Simulation summary

Crystal	Space group	System	measured	Method	Remark	Result
RbLi2YCl6	R-3, rhombohedral	at 6 GPa	-	BLYP	-	theoretical Eg^dir 5.427 eV
Sr2CdBi2	Cmc21, orthorhombic	-	-	GGA-PBEsol	doubtful: the gap is so narrow that the bands may be crossed or inverted	theoretical Eg^dir 0.075 eV
FrLiHgS2	I-4m2, tetragonal	-	-	r2SCAN meta-GGA	-	theoretical Eg^dir 1.518 eV
LaLuCu2O2Te2	P4mm, tetragonal	-	-	HSE06 hybrid DFT	-	theoretical Eg^dir 2.175 eV
ordered Mg0.8Zn0.2Se	R3m, rhombohedral	+1.5% uniaxial strain along [1-100]	-	HSE06 hybrid DFT	-	theoretical Eg^dir 2.910 eV; E_strained − E_unstrained 0.971 meV per atom; uniaxial stress (tension positive) 0.815 GPa
KBiSe2	R3m, rhombohedral	at 6 GPa	KBiSe2 (alloy, Fm-3m) at ambient pressure: band gap = 0.84 eV (diffuse reflectance)	r2SCAN meta-GGA	-	theoretical Eg^dir 1.789 eV
ordered Cd0.75Hg0.25Te	R3m, rhombohedral	-	Cd0.75Hg0.25Te (alloy, F-43m): optical gap = 1.15 eV (film, electrodeposited as x = 0.72, annealed at 300 C with Hg loss, optical absorption)	DD-r2SCANH	-	theoretical Eg^dir 1.032 eV
zinc-blende InP	-	-	band gap = 1.34 eV (zincblende, 300 K, direct)	HSE06 hybrid DFT	-	theoretical Eg^dir 1.394 eV